Simulation summary

Pd9Zn9Si2 in I4mm
functional: r2SCAN
E_form: -0.5 eV atom⁻¹

HfTi2C2 in P-3m1, hydrogen interstitial defect
functional: r2SCAN
H binding energy (one added atom): 0.81 eV
effective volume of one added hydrogen atom: 0.4 Å³
change in total cell magnetisation on addition of one hydrogen atom: 3.17 μ_B

BaCaSiO4 in P212121
functional: HSE06
computed minimum vertical gap between the valence and conduction bands: 6.77 eV

MgSi2B12 in Cmc21
functional: HSE06
computed minimum vertical gap between the valence and conduction bands: 2.86 eV

Mn5SiB2 in I4/mcm
functional: r2SCAN
site magnetic moment (max.): 2.39 μ_B
μ_0M_s: 1.39 T
spin polarization ratio at the Fermi energy (absolute value): 45 %
energy of the lowest non-ferromagnetic order relative to the ferromagnetic state: 56 meV per magnetic atom
experiment: saturation moment per atom 0.7662 μB (polycrystal, 5 K, SQUID magnetometry)

BaPbBiSbO6 in P21
functional: r2SCAN
E_form: -1.8 eV atom⁻¹

Fe5SiB2 in I4/mcm
functional: r2SCAN
site magnetic moment (max.): 2.57 μ_B
μ_0M_s: 1.66 T
spin polarization ratio at the Fermi energy (absolute value): 38 %
energy of the lowest non-ferromagnetic order relative to the ferromagnetic state: 32 meV per magnetic atom
experiment: saturation moment per atom 1.133 μB (tetragonal Cr5B3 type, ceramic, 5 K, SQUID magnetometry)

NbMoInB2 in Immm
functional: r²SCAN+rVV10
E_form: -0.5 eV atom⁻¹